Zn2Au5Ag (space group I4/mmm) | r2SCAN | density: 15.28 g/cm³ | mean distance to the nearest neighbour: 2.849 Å | lattice constant a: 5.795 Å | lattice constant c: 7.920 Å | mean distance from the Zn site to its 12 nearest neighbours: 2.865 Å
ZnCd3Se3Te (space group Cm), +1.5% uniaxial strain along [100] | MACE-MPA-0 (machine-learned potential) | lowest optical phonon at the zone centre (negative if imaginary): 33.36 cm⁻¹
Al3P2As (space group Imm2) | AM05 | computed smallest direct gap: 1.512 eV
ZnAgNO4 (space group I-4) | PBEsol+U | computed band gap: 1.7 eV
CaSrSi (space group F-43m) | PBEsol0 | lowest optical phonon at the zone centre (negative if imaginary): 161.3 cm⁻¹
AlGeSi6 (space group R3), on the lattice of SnGeSi6 | GFN1-xTB (tight binding) | density of states within about 0.2 eV of the Fermi level: 0.479 states/eV per atom
Ge3Sb2SeTe5 (space group R3m) | optB88-vdW (remark: doubtful: it includes the strain energy of another functional's geometry) | formation energy: -0.1 eV/atom
Al2Ga3AsSb4 (space group Imm2), +1.5% uniaxial strain along [010], other dimensions held | HSE06 | lowest optical phonon at the zone centre (negative if imaginary): 49.60 cm⁻¹
Hf3TiSSe7 (space group P3m1) | vdW-DF-cx | formation energy: -1.4 eV/atom
VAuBeO4 (space group I-4) | r²SCAN+D3(BJ) (remark: doubtful) | hole mass (harmonic mean over directions): 2.264 m_e
AlAgMg2Se4 (space group I-42m) | BEEF-vdW | elastic Debye temperature: 232.1 K
α-PbO2-type SnO2 | MACE-MPA-0 (machine-learned potential) (remark: without LO-TO splitting) | highest zone-center phonon frequency: 680 cm-1; vs lab value: SnO2 (rutile (cassiterite), P42/mnm): highest zone-centre phonon = 773 cm⁻¹ (Raman)
RbICl (space group P1), on the lattice of KICl | r2SCAN | lowest optical phonon at the zone centre (negative if imaginary): 11.82 cm⁻¹ | mean electronic relative permittivity: 3.394 | long-wavelength refractive index (mean over directions): 1.842
Cu2Pt3Ba (space group P6/mmm) | PBEsol | formation energy: -0.5 eV/atom
LiNaCs2S2 (space group P-4m2) | r2SCAN | formation energy: -1.3 eV/atom
Sr6S5Se (space group C2/m) | HSE06 | formation energy: -2.3 eV/atom
Hg5SSeTe3 (space group R3m), +2% uniaxial strain along [0001] | Stillinger-Weber (force field) | energy relative to the unstrained cell: 2.003 meV/atom | uniaxial stress, positive in tension: 1.053 GPa
Zn7S5Te2 (space group R3m) | HSE06 | computed band gap: 1.1 eV
Al4Nb2La (space group I4/mmm) | optB88-vdW | formation energy: -0.4 eV/atom
BiLuLi2Te4 (space group P2/m) | HISS+SOC | volume: 29 Å³/atom
SnCrO2 (space group P63/mmc), -0.75% biaxial strain in the (11-20) plane | r2SCAN | strain normal to the (11-20) plane: 0.573 %
HgMg2P2 (space group P3m1) | PET-OMAD-S (machine-learned potential) | volume: 20 Å³/atom
La2Ag2SiZn (space group P3m1) | PET-OMat-S (machine-learned potential) | shear modulus (Hill average): 19.00 GPa | Young's modulus (Hill average): 51.75 GPa | elastic constant C11: 109.7 GPa | elastic constant C12: 59.46 GPa | elastic constant C13: 46.57 GPa | elastic constant C33: 65.34 GPa
AlGaAs2 (space group P21/m) | r²SCAN-L | formation energy: -0.3 eV/atom
InNa2SbIBr5 (space group P1) | MACE-MPA-0 (machine-learned potential) | formation energy: -1.1 eV/atom
NiPd2Ta (space group P4/mmm) | EAM (force field) (remark: doubtful: it relaxed to a cell whose proportions differ from the given one's by over 8%) | lowest optical phonon at the zone centre (negative if imaginary): 100.6 cm⁻¹
PbCaTe2 (space group R-3m) | PET-OMAD-S (machine-learned potential) | volume: 33 Å³/atom
NaBaN (space group I4mm) | PBEsol | formation energy: 0.3 eV/atom
AlRhRu (space group Cmcm) | HSE06 | density of states within about 0.2 eV of the Fermi level: 0.525 states/eV per atom
NiLa (space group P21/m) | r2SCAN | density of states within about 0.4 eV of the Fermi level: 0.809 states/eV per atom
SnSrSO6 (space group P312) | SevenNet-l3i5+D3(BJ) (machine-learned potential) | volume: 13 Å³/atom
BiLiF4 (space group I41/amd) | HSE12s (remark: without LO-TO splitting) | highest zone-center phonon frequency: 467 cm-1